Calculated properties

Formula	Space group	System	experimental value	Functional	Remark	Result
Zn2AsI	R3m	-	-	HSE	-	calculated E_g (direct) 1.184 eV
t-selenium	-	-0.8% (10-10) biaxial strain	-	PBE+D3(BJ)	-	energy difference ΔE with respect to the unstrained lattice 0.855 meV/atom; mean in-plane stress (negative in compression) -0.544 GPa
hexagonal lanthanum oxysulfide	P-3m1	under uniaxial strain of -2.4% in the [0001] direction	-	LDA	-	calculated energy band gap 2.87 eV
antimony triselenide	-	two-dimensional (2D) nanosheet, biaxially strained in plane by +1%	-	GGA-PBE	-	ionisation energy 5.25 eV
L11 CuNi	-	+1% (0001) biaxial strain	-	GGA-PBEsol	-	volume per atom 10.9 Å³ per atom
ZrSn2SiGe4	Pm	-	-	r²SCAN	-	formation energy per atom 0.17 eV atom⁻¹
Al2PSb	P-4m2	strained +3.6% in shear between [110] and [001]	-	PET-OMAD-S (machine-learned potential)	-	lowest zone-centre optic mode frequency (negative when imaginary) 92.65 cm⁻¹
hexagonal diamond silicon	-	-	band gap 1.2 eV (4-layer polytype, optical transmission)	GW (G0W0 from PBE)	-	calculated energy band gap 0.96 eV
thortveitite-type indium disilicate	-	-	a = 6.626, b = 8.604, c = 4.707 Å (single crystal, 300 K, single-crystal X-ray diffraction, on the paper's own axes), density 5112 kg/m³	GGA-PBEsol	-	lattice parameter a 6.634 Å; b-axis length 8.659 Å; c 4.731 Å; D_calc 4.982 g/cm3; mean nearest-neighbour distance 1.724 Å; interaxial angle β in the conventional cell 102.6 °
Al2GaScO6	Cm	using the GdGaAl2O6 cell parameters	-	GGA-PBEsol	-	calculated E_g (direct) 3.047 eV
chromium mononitride	I4/mmm	-1.2% (100) biaxial strain	unstrained CrN (Fm-3m): volume 8.92 Å³/atom (diffraction)	MACE-MPA-0 (machine-learned potential)	-	volume per atom 8.6 Å³ per atom
CrPSe4	-	two-dimensional (2D) nanosheet, biaxially strained in plane by +3%	-	HSE	-	EA 4.91 eV
Au2AsPO8	C2	-	-	GGA-PBE	-	D_calc 5.432 g/cm3; mean nearest-neighbour distance 1.711 Å; lattice parameter a 7.862 Å; b-axis length 6.308 Å; interaxial angle β in the conventional cell 98.42 °; ⟨d_NN⟩ (P site, 4-fold coordination) 1.566 Å
Al2Hf8C3N3	P-3m1	-	-	MACE-MPA-0 (machine-learned potential)	without LO-TO splitting	highest Γ-point phonon frequency 519 cm⁻¹
CrWN	P4/nmm	using the NbCrN cell parameters	-	WC	-	calculated energy band gap 0.00 eV
CdMg3O4	P2/m	using the Mg3ZnO4 cell parameters	-	HSE	-	calculated energy band gap 3.83 eV